Simulation summary

When Ba2BiVN4 in P4mm (at 8 GPa) is calculated with DFT (r2SCAN), the relative change in volume ΔV/V$_0$ is -7.480 %.

We ran BEEF-vdW on orthorhombic Ag$_2$Ba in No. 65 and found that its average volume per atom is 31.4 A^3/atom. When Ag2Ba (Imma) is measured, the volume is 27.99 Å³/atom (293 K, diffraction).